First-principles data

compound & space group & case & theory & remark & result & experiment \\
\hline
Sr2NiMoO6 & I4/m, tetragonal & - & r2SCAN meta-GGA & - & formation enthalpy -2.53 eV/atom & formation enthalpy -2418 kJ/mol (powder, 298.15 K, drop solution calorimetry) \\
AcSCl & Pca21, orthorhombic & - & r2SCAN meta-GGA & - & ρ_calc 5.24 g/cm3; energy above the lowest-energy combination of other phases 16 meV per atom; E_coh per atom 5.28 eV/atom & - \\
CaMnBi2 & P4/nmm, tetragonal & - & r2SCAN+rVV10 & - & formation enthalpy -0.52 eV/atom & - \\
Cd2PoTe & I-42d, tetragonal & - & r2SCAN+rVV10 & - & calculated energy gap 0.51 eV & - \\
NaTaSe2 & P63/mmc & - & HSEsol & - & calculated smallest direct gap 1.73 eV; calculated band gap in the presence of spin-orbit coupling 0.85 eV; ρ_calc 7.68 g/cm3; energy above the lowest-energy combination of other phases -23 meV per atom & - \\
RbYO2 & R-3m, rhombohedral & - & HSE06 hybrid DFT & - & calculated smallest direct gap 5.34 eV & - \\
WICl & P-1, triclinic & - & HSE06 hybrid DFT & - & calculated energy gap 2.57 eV & - \\
K2AgCoF6 & P21/c, monoclinic & - & r2SCAN+rVV10 & - & volume 14.1 A^3/atom & - \\
KLi2AlF6 & Cmcm, orthorhombic & - & r2SCAN meta-GGA & - & net spin moment 0.00 μB per atom & - \\
cinnabar HgTe & P3121 & species: Pt, start: crystal & r2SCAN+D4 & the crystal is unstable & reaction exothermicity with solid platinum 0.72 eV/atom & - \\
NaCu3TiS4 & P-43m, cubic & - & r2SCAN meta-GGA & - & ρ_calc 3.66 g/cm3; energy above the lowest-energy combination of other phases -14 meV per atom; E_coh per atom 4.19 eV/atom & - \\
LaIr3Si2 & P6/mmm, hexagonal & - & r2SCAN meta-GGA & - & volume 16.8 A^3/atom & - \\
Li2Mo3N2S4 & Cm & - & r2SCAN meta-GGA & - & formation enthalpy -0.94 eV/atom & - \\
antifluorite Na2O & - & - & DFT (PBE) & - & calculated energy gap 1.89 eV & - \\
KMnFeO4 & P1 & - & r2SCAN+U & - & formation enthalpy -1.88 eV/atom & - \\
Tl3VO4 & I-42m, tetragonal & - & r2SCAN meta-GGA & - & net spin moment 0.00 μB per atom & - \\
Cs3Ba2Pa3O11 & P4/mmm & - & HSE06 hybrid DFT & - & calculated smallest direct gap 3.84 eV & - \\
Tl2ZnSiTe4 & I-42m, tetragonal & - & HSE06 hybrid DFT & - & calculated energy gap 0.98 eV & - \\
Cs2ZrCl4F2 & C2/m, monoclinic & - & r2SCAN+rVV10 & - & ρ_calc 3.43 g/cm3; energy above the lowest-energy combination of other phases 38 meV per atom; E_coh per atom 4.44 eV/atom & - \\
K2CrRhF6 & Fm-3m, cubic & - & r2SCAN+U & - & formation enthalpy -2.58 eV/atom & - \\
LiCrSe2 & P-3m1 & - & r2SCAN meta-GGA & - & current spin polarization along the optimal direction 0.0 %; maximum altermagnetic spin splitting 0.00 eV; average altermagnetic spin splitting 0.000 eV & - \\
KMgH2(BH4) & Cm & - & HSE06 hybrid DFT & - & volume 10.9 A^3/atom & - \\
HfF4 & Pnma, orthorhombic & - & DFT (PBE) & - & formation enthalpy -3.69 eV/atom & HfF4 (ZrF4 type, C2/c): formation enthalpy -1930 kJ/mol \\
Rb2Sc2SnSe5 & P21/m, monoclinic & compare: mixture & DFT-LDA & - & LDA equilibrium volume 28.94 A^3/atom; LDA-calculated formation enthalpy ΔHf at 0 K -1.364 eV/atom & - \\
Na2LiGe & F-43m & - & r2SCAN meta-GGA & - & volume 21.1 A^3/atom & - \\
LiThNF2 & I41/amd, tetragonal & - & r2SCAN+rVV10 & - & net spin moment 0.00 μB per atom & - \\
CrNiRh & Imma & - & r2SCAN meta-GGA & - & net spin moment 0.00 μB per atom & - \\
Ti2CoB2 & Cmmm & - & r2SCAN meta-GGA & - & formation enthalpy -0.81 eV/atom & - \\
CsCd2Cl5 & P-3m1 & - & HSEsol & - & formation enthalpy -1.49 eV/atom & - \\
NaCu6Sn2 & P4/mmm, tetragonal & - & r2SCAN meta-GGA & - & formation enthalpy 0.01 eV/atom & - \\
Sn2GeSi & I-42d, tetragonal & - & r2SCAN meta-GGA & - & net spin moment 0.00 μB per atom & - \\
Ba3Co3O8 & P21, monoclinic & - & r2SCAN+U & - & formation enthalpy -2.01 eV/atom & - \\